{"formula": "BeCN2", "sg": "I-42d, No. 122", "case": "at p = 3 GPa", "xc": "PBEsol", "remark": "without LO-TO splitting", "highest phonon wavenumber at q = 0 (without LO–TO splitting) [cm^-1]": 2183}
{"formula": "WSnS2Se2", "sg": "P-6m2, No. 187", "xc": "rVV10", "remark": "without LO-TO splitting", "highest phonon wavenumber at q = 0 (without LO–TO splitting) [cm^-1]": 338}
{"formula": "ScHf2N", "sg": "P63/mmc, No. 194", "case": "lattice parameters set to Hf2InN values", "xc": "PET-OMat-S (machine-learned potential)", "remark": "without LO-TO splitting", "highest phonon wavenumber at q = 0 (without LO–TO splitting) [cm^-1]": 491}
{"formula": "hexagonal InGaO3", "sg": "P63/mmc", "case": "+2.25% shear strain between [0001] and [11-20]", "xc": "r2SCAN+D4", "remark": "without LO-TO splitting", "highest phonon wavenumber at q = 0 (without LO–TO splitting) [cm^-1]": 682}
{"formula": "InAu2Cu", "sg": "P4/mmm, No. 123", "xc": "PET-OMat-S (machine-learned potential)", "remark": "without LO-TO splitting", "highest phonon wavenumber at q = 0 (without LO–TO splitting) [cm^-1]": 147}
{"formula": "AuCNS", "sg": "R3m, No. 160", "xc": "r2SCAN", "remark": "without LO-TO splitting", "highest phonon wavenumber at q = 0 (without LO–TO splitting) [cm^-1]": 2191}
{"formula": "ZnHgMg2Se4", "sg": "P-4m2, No. 115", "xc": "PET-MAD-S 1.6 (machine-learned potential)", "remark": "without LO-TO splitting", "highest phonon wavenumber at q = 0 (without LO–TO splitting) [cm^-1]": 331}
{"formula": "In5N4Sb", "sg": "R3m, No. 160", "xc": "PBEsol", "remark": "without LO-TO splitting", "highest phonon wavenumber at q = 0 (without LO–TO splitting) [cm^-1]": 579}
{"formula": "InPt2Zn", "sg": "Pmm2, No. 25", "case": "+1% biaxial strain in (010), no Poisson relaxation", "xc": "r2SCAN", "remark": "without LO-TO splitting", "highest phonon wavenumber at q = 0 (without LO–TO splitting) [cm^-1]": 185}
{"formula": "L1₂-ordered AgPt3", "case": "(001) biaxial strain, ε = +0.8%", "xc": "PBEsol", "remark": "without LO-TO splitting", "highest phonon wavenumber at q = 0 (without LO–TO splitting) [cm^-1]": 205}
{"formula": "La2Al2O2Se3S", "sg": "Pmc21", "case": "on the lattice of La2Ga2O2Se3S", "xc": "PBEsol", "remark": "without LO-TO splitting", "highest phonon wavenumber at q = 0 (without LO–TO splitting) [cm^-1]": 770}
{"formula": "Ga3P2N", "sg": "P3m1, No. 156", "xc": "PBEsol", "remark": "without LO-TO splitting", "highest phonon wavenumber at q = 0 (without LO–TO splitting) [cm^-1]": 572}
{"formula": "NOClF4", "sg": "I4cm", "case": "at 3 GPa", "xc": "PET-OMAD-S+D3(BJ) (machine-learned potential)", "remark": "without LO-TO splitting", "highest phonon wavenumber at q = 0 (without LO–TO splitting) [cm^-1]": 2229}
{"formula": "SeO2", "sg": "Fdd2, No. 43", "xc": "PBEsol", "remark": "without LO-TO splitting", "highest phonon wavenumber at q = 0 (without LO–TO splitting) [cm^-1]": 805}
{"formula": "WScO4", "sg": "Cmmm, No. 65", "xc": "r2SCAN", "remark": "without LO-TO splitting", "highest phonon wavenumber at q = 0 (without LO–TO splitting) [cm^-1]": 838}
{"formula": "Ga2MgO4", "sg": "Cmcm, No. 63", "xc": "r2SCAN", "remark": "without LO-TO splitting", "highest phonon wavenumber at q = 0 (without LO–TO splitting) [cm^-1]": 720, "expt.": "Ga2MgO4 (alloy, Fd-3m): highest zone-centre phonon 744 cm⁻¹ (Raman)"}
{"formula": "SnAu", "sg": "P21/m, No. 11", "xc": "r2SCAN", "remark": "without LO-TO splitting", "highest phonon wavenumber at q = 0 (without LO–TO splitting) [cm^-1]": 138}
{"formula": "AlGa4PAs4", "sg": "R3m, No. 160", "xc": "PET-OMat-S+D3(BJ) (machine-learned potential)", "remark": "without LO-TO splitting", "highest phonon wavenumber at q = 0 (without LO–TO splitting) [cm^-1]": 437}
{"formula": "HfTiB2", "sg": "Amm2, No. 38", "xc": "PBEsol", "remark": "without LO-TO splitting", "highest phonon wavenumber at q = 0 (without LO–TO splitting) [cm^-1]": 706}
{"formula": "Nb2W2GeSi7", "sg": "P4mm, No. 99", "xc": "PET-MAD-S 1.6 (machine-learned potential)", "remark": "without LO-TO splitting", "highest phonon wavenumber at q = 0 (without LO–TO splitting) [cm^-1]": 413}
{"formula": "SrCdAg5", "sg": "I-4m2", "xc": "HSE06", "remark": "without LO-TO splitting", "highest phonon wavenumber at q = 0 (without LO–TO splitting) [cm^-1]": 172}
{"formula": "RhIrW2", "sg": "Pmm2, No. 25", "xc": "PBEsol", "remark": "without LO-TO splitting", "highest phonon wavenumber at q = 0 (without LO–TO splitting) [cm^-1]": 213}
{"formula": "K5AuI4", "sg": "C2/m", "xc": "PBEsol", "remark": "without LO-TO splitting", "highest phonon wavenumber at q = 0 (without LO–TO splitting) [cm^-1]": 123}
{"formula": "TiLi2K2S4", "sg": "C222, No. 21", "xc": "SevenNet-0 (machine-learned potential)", "remark": "without LO-TO splitting", "highest phonon wavenumber at q = 0 (without LO–TO splitting) [cm^-1]": 465}
{"formula": "Cd5Se3Te2", "sg": "Imm2, No. 44", "xc": "PET-OMAD-S+D3(BJ) (machine-learned potential)", "remark": "without LO-TO splitting", "highest phonon wavenumber at q = 0 (without LO–TO splitting) [cm^-1]": 199}
{"formula": "Hf4N", "sg": "Pm-3m, No. 221", "case": "uniaxial [001] strain of -0.75%", "xc": "PBEsol", "remark": "without LO-TO splitting", "highest phonon wavenumber at q = 0 (without LO–TO splitting) [cm^-1]": 528}
{"formula": "WVTi2", "sg": "Fm-3m, No. 225", "xc": "PBEsol", "remark": "without LO-TO splitting", "highest phonon wavenumber at q = 0 (without LO–TO splitting) [cm^-1]": 252}
{"formula": "Sc2CuO", "sg": "R3m, No. 160", "xc": "HSE06", "remark": "without LO-TO splitting", "highest phonon wavenumber at q = 0 (without LO–TO splitting) [cm^-1]": 353}
{"formula": "AlInCu2Se3S", "sg": "P1, No. 1", "xc": "PBEsol", "remark": "without LO-TO splitting", "highest phonon wavenumber at q = 0 (without LO–TO splitting) [cm^-1]": 397}
{"formula": "Rb2SeBr4", "sg": "I4/mmm, No. 139", "case": "(110) biaxial strain, ε = +1%", "xc": "r2SCAN", "remark": "without LO-TO splitting", "highest phonon wavenumber at q = 0 (without LO–TO splitting) [cm^-1]": 167}
{"formula": "BiZrSe", "sg": "Immm, No. 71", "xc": "r2SCAN", "remark": "without LO-TO splitting", "highest phonon wavenumber at q = 0 (without LO–TO splitting) [cm^-1]": 220}
{"formula": "LiHTe", "sg": "P21/m, No. 11", "xc": "MACE-MPA-0 (machine-learned potential)", "remark": "doubtful: it relaxed to a cell whose proportions differ from the given one's by over 8%; without LO-TO splitting", "highest phonon wavenumber at q = 0 (without LO–TO splitting) [cm^-1]": 2003}